Computed values

Calculations on Ti5Ta (Amm2) with r2SCAN yield a mean atomic volume of 17.5 A^3/atom.
Calculations on La2Cu2PbSn (P-6m2) with LDA yield a N(E) within ~0.2 eV of E_F of 0.306 states/eV per atom.
With r2SCAN, we obtain for hematophanite-type Pb4Fe3O8Br (at 3 GPa) a N(E) within ~0.4 eV of E_F of 0.174 states/eV per atom, a spin polarisation near the Fermi level of -64.11 % and a maximum spin magnetic moment on a single atom of 4.085 μ_B. Experiment gives Pb4Fe3O8Br (P4/mmm) at ambient pressure an ordered moment of 4.01 μB (for Fe, 10 K, neutron powder diffraction).
With PBEsol, we obtain for Hf3Si2N (P-3m1) (remark: doubtful) a c lattice constant of 9.837 Å.
Calculations on Sb (Im-3m) with SCAN yield a N(E) within ~0.2 eV of E_F of 0.587 states/eV per atom and a mean magnitude of the group velocity on the Fermi surface of 14.90 10⁵ m/s.
Calculations on Ca3FeNb2O9 (P-3m1) (at 3 GPa) with HSE06 yield a net magnetization of 0.27 μ_B/atom.
Calculations on beta-SnSe (Cmcm) (biaxial ε_∥ = +1.5%, (001) plane) with M06-SX yield a theoretical E_g of 0.75 eV. Experiment gives unstrained SnSe (orthorhombic distorted rock salt) a band gap of 0.9 eV (300 K, indirect).
With PET-OMAD-S (machine-learned potential), we obtain for Ni3AgIn4 (P4/mmm) (P4/mmm atomic arrangement with 50% mixed pairs) a ΔE relative to the Im-3m configuration of -19.08 meV/atom.
Calculations on InGaAl3P5 (R3m) (+2.4% biaxial strain in the (0001) plane) with PBEsol yield a theoretical E_g of 1.10 eV.
With v2-sregTM, we obtain for V2Si (I4/mcm) a theoretical E_g of 0.00 eV.
Calculations on HgPb2Sn2Te5 (R3m) with TM yield an E_form of -0.27 eV/atom.
With HSE06, we obtain for Nb2WReTe8 (Pmm2) (remark: doubtful: it includes the strain energy of another functional's geometry) an E_form of -0.28 eV/atom.